Mg3NSb in Pm-3m, -0.8% biaxial strain in the (001) plane; HSE06; calculated bandgap 1.38 eV [experiment: Mg3NSb (Pm-3m): smallest direct gap = 1.3 eV (film, 295 K, optical absorption onset)]
Sc2O2S in P-3m1, +3% biaxial strain in the (0001) plane; sX-LDA; calculated bandgap 3.11 eV
CaSc2Ir3 in P4/mmm; r2SCAN; calculated bandgap 0.00 eV
Hg2Be3S3Te2 in R3m; r2SCAN+D3(BJ)-ATM; calculated bandgap 0.00 eV
BS in R3m; GW (G0W0@r2SCAN); calculated bandgap 3.33 eV [experiment: BS (rhombohedral (r-BS), R-3m): optical gap = 3.1 eV (powder, absorption onset at 400 nm, p-type, UV-vis absorption)]
CsCaP in P4/nmm, +0.5% biaxial strain in the (001) plane; HSE06; calculated bandgap 2.37 eV
CaSc2Au3 in P4/mmm, on the lattice of CaY2Au3; PBEsol; calculated bandgap 0.00 eV
ordered Hf0.5Ti0.5PtW in Imm2, fixed HfTiNi2W2 cell; HSE06; calculated bandgap 0.00 eV
Ta3W2 in I4/mmm; mBEEF; calculated bandgap 0.00 eV
SrPb5S6 in C2/m; r2SCAN0; calculated bandgap 2.35 eV
TiNbRu3Ga in Amm2, uniaxial strain ∥ [001]: -1.5%; HSE06; calculated bandgap 0.00 eV
MgZn2SeTe2 in Imm2; MN15; calculated bandgap 3.52 eV
VSn in I4/mmm; vdW-DF3-opt2; calculated bandgap 0.00 eV
AuSn in P-6m2; WC; calculated bandgap 0.00 eV [experiment: AuSn (B8_1, P63/mmc): band gap = 0 eV (a metal, no gap)]
HfNbSnS6 in R3; HSE06+D3(BJ); calculated bandgap 0.00 eV
In2BiSbS6 in Pmn21, (100) biaxial strain, ε = +0.75%; RS-DDH; calculated bandgap 2.36 eV
Ta2O5 in Cmmm, pressurized to 1.5 GPa; HSE06; calculated bandgap 3.58 eV [experiment: Ta2O5 (phase not stated) at ambient pressure: band gap = 3.9 eV]
Se2Br in C2/m; M06-SX; calculated bandgap 1.71 eV
HfAu4Ga in Cmmm; HSE06; calculated bandgap 0.00 eV
NaLi2AgI4 in I-42m, uniaxial strain ∥ [110]: -4.5%; r2SCAN+D4; calculated bandgap 3.60 eV
K3NaSe2 in P-4m2; PBEsol; calculated bandgap 1.96 eV
CaIn2O4 in P21/m; DD-PBE0; calculated bandgap 4.36 eV [experiment: CaIn2O4 (Pnma): band gap = 3.2 eV (powder, approximate, RuO2-loaded photocatalyst)]
MgTiZrPd in Cmm2; r2SCAN; calculated bandgap 0.00 eV
ZrPt2S2Te4 in P3m1, (0001) biaxial strain, ε = +0.75%; HSE06; calculated bandgap 0.00 eV